1. ordered GeSe0.8S0.2 (C2/m): r2SCAN shear modulus of elasticity 49 GPa, Young's modulus E 117 GPa
2. Tb3AlC (Pm-3m), (310) surface: r2SCAN workfunction 3.00 eV
3. Ca3MoO6 (P21/c): r²SCAN+rVV10 heat of formation -3.00 eV atom⁻¹
4. Bi4O7 (C2221), no spin: r2SCAN volume 15.5 Å^3/atom [experiment: Bi4O7 (P-1): volume = 15.47 Å³/atom (diffraction)]
5. SrRuO4 (I41/a), (001) surface: RPBE (remark: relaxed again to a volume 10% larger than its try's) H adsorption energy (RPBE) -0.815 eV
6. YCoGa (Pnma): r2SCAN heat of formation -0.46 eV atom⁻¹
7. Cu16InB15Se32 (I-4): r²SCANh net magnetic moment μ 0.00 μ_B/atom
8. ordered Ga0.5Al0.5As0.5P0.5 (R3m): HSE06 computed minimum direct energy gap 2.14 eV
9. kesterite Ag2ZnSnTe4: G₀W₀@r²SCAN (with r²SCAN's spin-orbit coupling added) computed direct bandgap Eg,dir (G0W0 with SOC) 0.67 eV, computed difference between the direct and fundamental band gaps (G0W0+SOC) 0.00 eV
10. Sb2TeSe2 (R3m): a fit to the RPA's screening (on r²SCAN's bands) inverse screening radius 1.18 Å⁻¹
11. Ti(CO3)2 (P21/c): derived from HSE06, and from the study of self-trapping (r²SCAN+rVV10, with the carrier's self-interaction removed), with any spin-orbit correction computed bandgap with any SOC correction, minus the depth of the hole polaron level 1.63 eV
12. Ca2TaMoO6 (011) (P21/c): r²SCAN+U+rVV10 surface energy σ 1.83 J m-2
13. LiMgCuAl (F-43m): PBEsol computed band-gap energy 0.00 eV
14. NdAgSn (0001) (P63mc): r²SCAN+rVV10 surface energy σ 1.34 J m-2
15. CaZn2F6 (Pbcn), ion: Mn2+: a hybrid's calculation of manganese's light (HSE06 ΔSCF on r²SCAN+U's structure, scaled to measurement) Mn²⁺ emission energy 2.141 eV
16. Cu2HgIn2S5 (100) (Cm): r²SCAN+rVV10 surface energy σ 0.66 J m-2
17. RbSc3Te4 (P63/mmc): r2SCAN shear modulus of elasticity 24 GPa, Young's modulus E 60 GPa
18. ZnH2C4O4 (C2/c), vanadium dopant on a carbon site: the study of a defect (r²SCAN, against HSE06's band edges) defect formation energy E_f (EF at midgap, most favorable chemical potentials) 2.40 eV
19. ZrVSi (P4/nmm): PBEsol heat of formation -0.81 eV atom⁻¹
20. LaIr4In6 (P-6m2): r2SCAN mass per unit volume 11.81 g/cc, energy above the convex hull of competing phases 23 meV/atom, cohesion energy 4.65 eV atom⁻¹, DOS(EF) 0.40 per eV per atom
21. SmAg3Se3 (R-3), neutral silver vacancy: r²SCAN+rVV10 (remark: 4f moments left out) change in net magnetic moment per vacancy 0.00 μ_B
22. monticellite (CaMgSiO4) (Pnma): HSE06 heat of formation -3.07 eV atom⁻¹ [experiment: formation enthalpy = -2251 kJ/mol (monticellite, 298 K)]
23. L21 Co2ZrSn (331): r2SCAN surface energy σ 2.16 J m-2
24. BaZr(BO3)2 (R-3): HSE06 computed band-gap energy 6.16 eV